{"formula": "TiVW2N2", "sg": "Imm2", "xc": "PET-OMAD-S (machine-learned potential)", "bulk modulus [GPa]": 263}
{"formula": "PtNiCu2", "sg": "C2/m", "xc": "EAM (force field)", "bulk modulus [GPa]": 179}
{"formula": "D03 LaMg3", "xc": "PBEsol", "bulk modulus [GPa]": 40}
{"formula": "cubic ordered Ba0.5Sr0.5Hf0.5Ti0.5O3", "sg": "F-43m", "xc": "PBE", "bulk modulus [GPa]": 163}
{"formula": "GaAl3SbAs3", "sg": "Amm2", "xc": "PET-OMat-S (machine-learned potential)", "bulk modulus [GPa]": 58}
{"formula": "tetragonal ordered Mg0.8Zn0.2O", "sg": "I4/mmm", "xc": "PBEsol", "bulk modulus [GPa]": 166}
{"formula": "tetragonal CNTi2", "sg": "P4/mmm", "xc": "r2SCAN+rVV10", "bulk modulus [GPa]": 286}
{"formula": "hexagonal ordered W0.25Mo0.75N", "sg": "P-6m2", "xc": "PBEsol", "bulk modulus [GPa]": 391}
{"formula": "PtZnSn2", "sg": "P-3m1", "xc": "PBE", "bulk modulus [GPa]": 71}
{"formula": "cubic ordered AuAl1.75Ga0.25", "sg": "P-43m", "xc": "SevenNet-l3i5 (machine-learned potential)", "bulk modulus [GPa]": 96}
{"formula": "triclinic Ge2SeSnTe2", "sg": "P1", "xc": "SevenNet-l3i5 (machine-learned potential)", "bulk modulus [GPa]": 30}
{"formula": "rhombohedral ordered In0.5Ga0.5Se", "sg": "R3m", "xc": "PET-MAD-S 1.6+D3(BJ) (machine-learned potential)", "bulk modulus [GPa]": 31}
{"formula": "rhombohedral SbScSeTe2", "sg": "R3m", "xc": "LDA", "bulk modulus [GPa]": 40}
{"formula": "CuAg3Br4", "sg": "P-43m", "xc": "PET-MAD-S 1.6 (machine-learned potential)", "bulk modulus [GPa]": 35}
{"formula": "B2 CuY", "xc": "rVV10", "bulk modulus [GPa]": 73, "expt.": "bulk modulus 70.1 GPa (single crystal, from measured single-crystal elastic constants)"}
{"formula": "monoclinic ordered NaSbTe1.5Se0.5", "sg": "Pm", "xc": "PBEsol", "bulk modulus [GPa]": 33}